DFT results

Crystal & Space group & Functional & Volume [Å³ per atom] & lab value \\
\hline
rhombohedral MnTi$_{8}$B$_{18}$ & R-3m & r2SCAN & 8 & - \\
rhombohedral Nb$_{3}$C$_{3}$Sb & R3m & r2SCAN & 13 & - \\
Si3P2H6 & I213 & r2SCAN & 22 & - \\
C1 Fe1 O4 Tl1 & P2$_1$/c & r²SCAN+U & 15 & - \\
triclinic PdLa$_{2}$SiO$_{6}$ & P-1 & r2SCAN & 14 & - \\
monoclinic ZrRh$_{2}$S$_{5}$ & C2/c & r²SCAN+rVV10 & 18 & - \\
monoclinic ZrNSe & P2$_{1}$/m & r²SCAN+rVV10 & 20 & - \\
monoclinic ZrHfFeS$_{5}$ & C2/m & r²SCAN+rVV10 & 20 & - \\
InB & P-3m1 & r2SCAN & 17 & - \\
trigonal SnNi$_{9}$Hf$_{2}$ & P-3m1 & PBEsol & 12 & - \\
tetragonal YLaH$_{4}$ & P4/nmm & r2SCAN & 13 & - \\
orthorhombic Ga$_{3}$O$_{2}$N & Pmma & r2SCAN & 13 & - \\
trigonal Sn$_{2}$PtCo & P-3m1 & PBEsol & 18 & - \\
Au5SbS4 & Pbcm & r²SCAN+rVV10 & 24 & - \\
orthorhombic CO & Pnma & r²SCAN+rVV10 & 20 & - \\
monoclinic Mo$_{2}$B$_{2}$O$_{9}$ & P2$_{1}$/c & r2SCAN & 13 & - \\
monoclinic TiHf$_{2}$N$_{4}$ & C2/m & r2SCAN & 13 & - \\
triclinic LaBN$_{2}$ & P-1 & r²SCAN+rVV10 & 13 & volume = 12.64 Å³/atom (diffraction) \\
MnGa & P21 & r2SCAN & 15 & - \\
rhombohedral Ta$_{2}$Se$_{5}$ & R-3m & r²SCAN+rVV10 & 22 & - \\
Sc2(SeO3)3 & P63/m & r²SCAN+rVV10 & 15 & volume = 15.68 Å³/atom (diffraction) \\
monoclinic Fe$_{7}$Ge & C2/m & r²SCAN+rVV10 & 12 & - \\
rhombohedral HfY$_{2}$CaSe$_{6}$ & R3 & r2SCAN & 28 & - \\
ThCo & I41/amd & r2SCAN & 20 & ThCo (Cmcm): volume = 21.16 Å³/atom (diffraction) \\
Mn7As3 & Cmcm & r²SCAN+rVV10 & 15 & - \\
monoclinic Fe$_{2}$CuO$_{4}$ & C2/m & r²SCAN+U & 11 & - \\
CsMgMnBi2 & I-4m2 & r2SCAN & 35 & - \\
orthorhombic Zn$_{4}$NiY & Cccm & r2SCAN & 16 & - \\
trigonal ordered In$_{0.5}$Ga$_{2.5}$N$_{2}$ & P3m1 & r2SCAN & 13 & - \\
MoMn3AlAs4 & P21/m & r²SCAN+rVV10 & 17 & - \\
rhombohedral V$_{3}$Ti$_{2}$S$_{6}$ & R-3 & r2SCAN & 17 & - \\
monoclinic LaF & P2$_{1}$/c & r2SCAN & 23 & - \\